First-principles data

Formula, Symmetry, measured, Method, Result
Rb2Ni(SO4)2·6H2O Tutton salt, -, "refractive index = 1.5023 (single crystal, at 671 nm, greatest principal value)", r2SCAN+U shifted to the HSE06 gap, "refractive index (589 nm, nearly ⊥ bc plane) 1.51; refractive index at 589 nm for light polarized along b 1.52; index of refraction at 589 nm for light polarized 4° from the c-axis 1.52"
ScHTe, "P-6m2, no. 187", -, r2SCAN shifted to the HSE06 gap, refractive index at 589 nm (E ⊥ c) 3.91; refractive index nc at 589 nm 5.15
BaC2O4, "P-1, no. 2", -, r2SCAN shifted to the HSE06 gap, index of refraction at 589 nm for light polarized 45° from the c-axis 1.51; refractive index at 589 nm for light polarized at 40° to a 1.67; n(589 nm) at 39° from the b axis 1.82
U2Y4O11, "C2, no. 5", -, r2SCAN+U shifted to the HSE06 gap, "RI (589 nm, ⊥ bc plane) 2.10; refractive index at 589 nm for light polarized along b 2.13; refractive index nc at 589 nm 2.16"
Pu3NaRb2O12, "R-3m, no. 166", -, r2SCAN shifted to the HSE06 gap, refractive index at 589 nm (E ⊥ c) 2.44; refractive index nc at 589 nm 2.07
CdPtP2O8, "C2/m, no. 12", -, r2SCAN shifted to the HSE06 gap, refractive index at 589 nm for light polarized at 30° to a 1.94; refractive index at 589 nm for light polarized along b 1.98; index of refraction at 589 nm for light polarized 30° from the c-axis 2.05
Cs2CdPH, P21/m, -, r2SCAN+rVV10 shifted to the HSE06 gap, "refractive index nc at 589 nm 2.39; RI (589 nm, ⊥ bc plane) 2.50; refractive index at 589 nm for light polarized along b 3.08"
PuLa3O8, "Cmcm, no. 63", -, r2SCAN shifted to the HSE06 gap, "n (E ∥ a, λ = 589 nm) 2.34; refractive index at 589 nm for light polarized along b 2.33; refractive index nc at 589 nm 2.36"
VCeNa2F8, "P2/m, no. 10", -, r2SCAN+U shifted to the HSE06 gap, index of refraction at 589 nm for light polarized 38° from the c-axis 1.46; refractive index at 589 nm for light polarized along b 1.50; refractive index at 589 nm for light polarized at 41° to a 1.52
FeHP2O7, "P2_1/c, no. 14", -, r2SCAN+U shifted to the HSE06 gap, index of refraction at 589 nm for light polarized 12° from the c-axis 1.72; refractive index at 589 nm for light polarized along b 1.73; refractive index at 589 nm for light polarized at 47° to a 1.77
C7H6ClN5Zn, P21/c, -, r2SCAN+rVV10 shifted to the HSE06 gap, n(589 nm) nearly ⊥ ab 1.67; refractive index at 589 nm for light polarized along b 1.71; refractive index at 589 nm for light polarized at 7° to a 1.84
CdRbCl3, "Pnma, no. 62", "refractive index = 1.696 (powder, at 589 nm, middle principal value, grain immersion in white light), refractive index = 1.694 (powder, at 589 nm, least principal value, grain immersion in white light)", r2SCAN+rVV10 shifted to the HSE06 gap, "n (E ∥ a, λ = 589 nm) 1.77; refractive index at 589 nm for light polarized along b 1.79; refractive index nc at 589 nm 1.78"
ReRb2O2F4, "Cmc2_1, no. 36", -, r2SCAN shifted to the HSE06 gap, "n (E ∥ a, λ = 589 nm) 1.93; refractive index at 589 nm for light polarized along b 1.58; refractive index nc at 589 nm 1.65"
ZrCs2IBr5, "I4mm, no. 107", -, r2SCAN+rVV10 shifted to the HSE06 gap, refractive index at 589 nm (E ⊥ c) 2.02; refractive index nc at 589 nm 2.07
AlInSe2, "P-1, no. 2", -, r2SCAN+rVV10 shifted to the HSE06 gap, n(589 nm) at 5° from the b axis 3.14; refractive index at 589 nm for light polarized at 31° to a 3.27; n(589 nm) nearly ⊥ ab 3.33
Na3EuF6, R-3, -, r2SCAN shifted to the HSE06 gap, refractive index at 589 nm (E ⊥ c) 1.34; refractive index nc at 589 nm 1.37
NaYC2O6, "C2/c, no. 15", -, r2SCAN shifted to the HSE06 gap, refractive index at 589 nm for light polarized at 36° to a 1.52; index of refraction at 589 nm for light polarized 52° from the c-axis 1.67; refractive index at 589 nm for light polarized along b 1.72
ThLiCsF6, "P312, no. 149", -, r2SCAN shifted to the HSE06 gap, refractive index at 589 nm (E ⊥ c) 1.44; refractive index nc at 589 nm 1.42
C14H10O2N4, "P-1, no. 2", -, r2SCAN+rVV10 shifted to the HSE06 gap, n(589 nm) at 10° from the b axis 1.66; refractive index at 589 nm for light polarized at 27° to a 1.91; index of refraction at 589 nm for light polarized 35° from the c-axis 2.01
Bi2SmTl3S6, "C2/m, no. 12", -, r2SCAN+rVV10 shifted to the HSE06 gap, refractive index at 589 nm for light polarized along b 3.79; refractive index at 589 nm for light polarized at 50° to a 3.80; index of refraction at 589 nm for light polarized 32° from the c-axis 3.83
CuCaLi3N2, "Imma, no. 74", -, r2SCAN shifted to the HSE06 gap, "n (E ∥ a, λ = 589 nm) 2.56; refractive index at 589 nm for light polarized along b 2.57; refractive index nc at 589 nm 2.56"
TlMoO2(PO4), Fddd, -, r2SCAN shifted to the HSE06 gap, "n (E ∥ a, λ = 589 nm) 2.00; refractive index at 589 nm for light polarized along b 2.00; refractive index nc at 589 nm 2.13"
UMgI6, "P-31m, no. 162", -, r2SCAN+rVV10 shifted to the HSE06 gap, refractive index at 589 nm (E ⊥ c) 2.12; refractive index nc at 589 nm 2.19
PdO2, R-3m, -, r2SCAN+rVV10 shifted to the HSE06 gap, refractive index at 589 nm (E ⊥ c) 3.39; refractive index nc at 589 nm 2.62